With PBE, we obtain for N₃Nb₂Ta (Cm, monoclinic) (biaxially strained by +1.5% in the (001) plane) a largest N–ligand distance in the first coordination shell of 2.274 Å and a lattice strain perpendicular to the (001) planes of -0.849 %.
With PBE, we obtain for TiVCo2 (Pmm2) (+2.4% biaxial strain in the (001) plane, other dimensions held) a mean distance to the closest neighbouring atom of 2.514 Å, a shortest Ti–neighbor distance in the first coordination shell of 2.515 Å and a largest Ti–ligand distance in the first coordination shell of 3.211 Å.
With rVV10, we obtain for ordered Ge₀.₅Si₀.₅P (P3m1, trigonal) (P = 0.5 GPa) a volume change of -1.673 %.
With PBE, we obtain for CN₄Si₂ (Aea2, orthorhombic) (biaxially strained by +2% in the (001) plane) a unit-cell edge length a of 5.638 Å, a b of 14.29 Å, a unit-cell edge length c of 4.843 Å, a ρ_calc of 2.115 g/cm^3, a mean distance to the closest neighbouring atom of 1.513 Å and a shortest Si–neighbor distance in the first coordination shell of 1.724 Å. Experimentally, CN4Si2 (Aea2) has a = 5.44, b = 13.58, c = 4.81 Å (powder, diffraction, on the paper's own axes).
Calculations on cubic lanthanum aluminum oxide (Pm-3m, cubic) (biaxially strained by +4.5% in the (111) plane) with PET-MAD-S 1.6 (machine-learned potential) yield a V/N of 11.6 Å³ per atom. Experimentally, unstrained LaAlO3 (Pm-3m) has a volume of 11.11 Å³/atom (diffraction).
With r²SCAN, we obtain for Ge₂SSb₂Te₄ (Cm, monoclinic) (remark: doubtful: the gap is so narrow that the bands may be inverted) an electron band mass of 0.10 m0.
With r²SCAN, we obtain for O₉Pb₃Ti₂Zr (P4mm, tetragonal) (remark: doubtful: it relaxed to a cell whose proportions differ from the given one's by over 8%) an electron band mass of 0.92 m0.
Calculations on ordered MnGa₀.₆Al₀.₄ (C2/m, monoclinic) (ferromagnetic order) with PBEsol (remark: doubtful: it includes the strain energy of another functional's geometry) yield an enthalpy of formation of -0.18 eV atom⁻¹.
With PBEsol, we obtain for Ga₂InMn₉ (P-62m, hexagonal) (biaxially strained by +1% in the (0001) plane) (remark: doubtful) a lattice strain perpendicular to the (0001) planes of -0.725 %.
Calculations on As₁₂Co₄Cr₇Ta (Pm, monoclinic) with PBE yield a maximum local spin moment of 2.440 Bohr magnetons.
With LDA, we obtain for CdF₆Sn (R-3, rhombohedral) (biaxially strained by +4.5% in the (0001) plane) (remark: doubtful: it relaxed to a cell whose proportions differ from the given one's by over 8%) an energy relative to the unstrained structure of 5.563 meV per atom and an average in-plane stress (σxx + σyy)/2 (tensile > 0) of 1.437 GPa.
Calculations on GeSn₂Te₃ (P-3m1, trigonal) (biaxially strained by +2% in the (11-20) plane) with PBE yield an average in-plane stress (σxx + σyy)/2 (tensile > 0) of 1.675 GPa.
Calculations on CoNiPt (Imm2, orthorhombic) (+1.5% strain applied along the [100] axis) with LDA yield an electronic density of states near the Fermi level (within about 0.2 eV) of 1.025 states/eV per atom, a Fermi velocity averaged over the Fermi surface of 3.032 10⁵ m/s, a spin polarization ratio near the Fermi energy of -55.97 % and a maximum local spin moment of 1.778 Bohr magnetons.
With PET-OMAD-S (machine-learned potential), we obtain for wurtzite aluminium antimonide (biaxially strained by -4.5% in the (0001) plane) an energy relative to the unstrained structure of 43.22 meV per atom and an average in-plane stress (σxx + σyy)/2 (tensile > 0) of -5.616 GPa.
Calculations on Ge₆Si₅Sn (C2, monoclinic) (+3% strain applied along the [010] axis) with PBE (remark: doubtful: the gap is so narrow that the bands may be inverted) yield a harmonic mean of the directional hole effective masses of 0.083 m0.
With optB86b-vdW, we obtain for GeMoO₆Sr (P312, trigonal) (biaxially strained by -1.5% in the (11-20) plane) a calculated smallest valence-to-conduction band gap at the same k-point of 1.944 eV.